Q: What does DFT-LDA give for wurtzite indium monophosphide (P63mc, no. 186)?
A: The lowest ω_opt(Γ) (< 0 if imaginary) is 51.65 cm-1.

Task: estimate the r2SCAN meta-GGA result for rhombohedral Zr2Nb3C2N3 (R3m, no. 160) ((11-20)-plane biaxial strain: +2%, cell clamped out of plane).
Answer: ⟨d_NN⟩ 2.253 Å, shortest Nb–neighbor distance in the first coordination shell 2.210 Å and longest center-to-vertex distance in the Nb coordination polyhedron 2.386 Å

Q: What does r2SCAN+D3(BJ) give for monoclinic Mo4S7Se (Cm, no. 8) (+1.5% strain along the [010] axis, no transverse cell relaxation)?
A: The energy relative to the unstrained structure is 2.596 meV atom⁻¹ and the σ (uniaxial, tension positive) is 3.228 GPa.

Q: What does PET-OMAD-S (machine-learned potential) give for rhombohedral AuAlSTe (R3m, no. 160)?
A: The volume is 25.0 A^3/atom.

Task: estimate the GGA-PBEsol result for Mg2Cd2CaZnSe6 (Cm).
Answer: lowest ω_opt(Γ) (< 0 if imaginary) 27.19 cm-1, mean high-frequency relative permittivity 5.832 and directionally averaged long-wavelength refractive index 2.415

Task: estimate the GGA-PBEsol result for hexagonal intermetallic TiSn (P63/mmc, no. 194) (remark: without LO-TO splitting).
Answer: top zone-centre optical mode 280 cm-1

Task: estimate the r2SCAN meta-GGA result for trigonal PbSi3C2Ge2 (P3m1, no. 156) (remark: without LO-TO splitting).
Answer: top zone-centre optical mode 736 cm-1

Q: What does GGA-PBE give for YSc2InN4 (R3m) (-0.75% biaxial strain in the (0001) plane) (remark: doubtful)?
A: The directionally averaged hole effective mass (harmonic mean) is 0.419 m0.

Q: What does GGA-PBEsol give for CdZnO2 (P3m1)?
A: The a-axis lattice constant is 3.378 Å, the cell length c is 16.85 Å, the crystallographic density D_x is 6.277 g cm⁻³, the ⟨d_NN⟩ is 2.045 Å, the shortest Zn–neighbor distance in the first coordination shell is 1.940 Å and the longest center-to-vertex distance in the Zn coordination polyhedron is 2.029 Å.

Q: What does GGA-PBE give for rhombohedral SnPb3Si (tin lead silicide) (R3m, no. 160)?
A: The enthalpy of formation is 0.31 eV atom⁻¹.

Q: What does MACE-MPA-0 (machine-learned potential) give for tetragonal rutile vanadium(IV) oxide ((001)-plane biaxial strain: -1.2%) (remark: doubtful: it relaxed to a cell whose proportions differ from the given one's by over 8%)?
A: The volume is 10.2 A^3/atom.
Measurements on unstrained VO2 (P42/mnm) find a volume of 9.77 Å³/atom (diffraction).

Q: What does MACE-MPA-0 (machine-learned potential) give for monoclinic intermetallic KYAg8 (C2/m, no. 12) ((001)-plane biaxial strain: -3%)?
A: The energy relative to the unstrained structure is 5.907 meV atom⁻¹ and the mean biaxial stress (tension positive) is -1.197 GPa.

Task: estimate the MACE-MPA-0 (machine-learned potential) result for cubic FeSiAs (F-43m, no. 216).
Answer: lowest ω_opt(Γ) (< 0 if imaginary) 166.5 cm-1

Task: estimate the PET-OMAD-S (machine-learned potential) result for orthorhombic Nb3CN2 (Pmmn, no. 59) (remark: without LO-TO splitting).
Answer: top zone-centre optical mode 648 cm-1

Task: estimate the GGA-PBEsol result for orthorhombic TiRuIr2Si8 (titanium ruthenium iridium silicide) (Cmmm, no. 65) (pressurized to 12 GPa).
Answer: density of states within about 0.4 eV of the Fermi energy 0.302 states/eV per atom

Task: estimate the MACE-MPA-0 (machine-learned potential) result for orthorhombic intermetallic Hf3Zr4Sn (Pmm2, no. 25).
Answer: enthalpy of formation -0.11 eV atom⁻¹